γ-AlTi by PBEsol → volume 15.8 Å³ per atom
LaAgOS (P4/nmm) by r2SCAN → formation energy -2.24 eV per atom
tetragonal Ga2In2K (I4/mmm) by PET-OMAD-S (machine-learned potential) → volume 24.9 Å³ per atom
trigonal AlGa2As3 (P3m1), neutral point defect V_As (next to 1 Al and 3 Ga), supercell of 24 atoms by SCAN (remark: doubtful) → net spin moment of the cell 0.301 μB, largest spin moment on one atom 0.028 μB
monoclinic Ni2Fe3 (C2/m), (100) surface, 5.8 Å thick by PET-OMat-S (machine-learned potential) → surface energy 2.20 J/m²
tetragonal AlScN2 (P4/mmm) by LDA (remark: doubtful: it includes the strain energy of another functional's geometry) → formation energy -1.79 eV per atom
diamond cubic Si (Fd-3m), (001) surface, 4.1 Å film, hydrogen-capped by r2SCAN → surface energy relative to the bulk and H2 molecules 0.514 J/m²
monoclinic Si3GeSn2 (Cm), (010) surface, H-terminated 4.1 Å slab by r2SCAN → electron affinity 3.09 eV
orthorhombic MoWN2 (Pmc21), point defect Ta_W, 12.5% Ta doping by PBE → density of states within about 0.4 eV of the Fermi level 0.406 states/eV per atom
wurtzite AlAs (P63mc), (10-10) surface, 17.4 Å film by WC → ionization energy 5.34 eV; vs measured: AlAs (F-43m): ionisation energy 6 eV
rhombohedral HfSiC2 (R3m), (11-20) surface, 9.9 Å thick by HSE06@PBE → electron affinity 2.63 eV
tetragonal MoNiSr2O6 (I4/m), point defect In_Ni, substitution level 1/4 by r2SCAN (remark: doubtful: it includes the strain energy of another functional's geometry) → substitution energy 0.10 eV
orthorhombic GaIn2P2As (Imm2) by HSE06@PBE → calculated smallest direct gap 1.199 eV
orthorhombic CoMnB2 (Pmn21), (100) surface, 9.1 Å thick by SevenNet-l3i5 (machine-learned potential) → surface energy 2.63 J/m²
TiSi2, (100)-oriented slab, ~7 Å thick, outermost Ti replaced by Ta by PBE → work function 4.23 eV
MnP-type PtGe, (010) surface, 7.5 Å thick by optB88-vdW (remark: doubtful: it includes the strain energy of another functional's geometry) → surface energy 1.27 J/m²
rhombohedral Ti2NiMnO6 (R3) by PBE (remark: not the ground state) → largest spin moment on one atom 4.159 μB
monoclinic Sr3Ge2As4 (P21/c), point defect Se_As (site 2 of 4), substitution level 1/16 by PBEsol → substitution energy -0.81 eV
trigonal AlInAs2 (P-3m1), point defect Sn_As, 12.5% Sn doping by vdW-DF-C09 → density of states within about 0.4 eV of the Fermi level 0.363 states/eV per atom
cubic LaO (Fm-3m) by PBEsol → lattice constant a 5.092 Å, density 7.793 g/cm³, mean distance to the nearest neighbour 2.546 Å, shortest distance between two atoms 2.546 Å; vs measured: a = 5.144 Å (powder)
orthorhombic GaMoAs (Fmm2), point defect Sb_As, 20% Sb doping, +0.8% biaxial strain in the (110) plane by PBEsol → density of states within about 0.4 eV of the Fermi level 0.275 states/eV per atom
monoclinic LiNa5Cl4Br2 (C2) by LDA → electron effective mass 0.35 electron masses
double perovskite InNaCs2Cl6 by r2SCAN → lattice constant a 10.55 Å, density 3.482 g/cm³, mean distance to the nearest neighbour 2.791 Å, shortest distance between two atoms 2.528 Å; vs measured: a = 10.53 Å (cubic double perovskite, 300 K, powder X-ray diffraction refinement)
zinc-blende BeS (F-43m) by r2SCAN → volume 14.5 Å³ per atom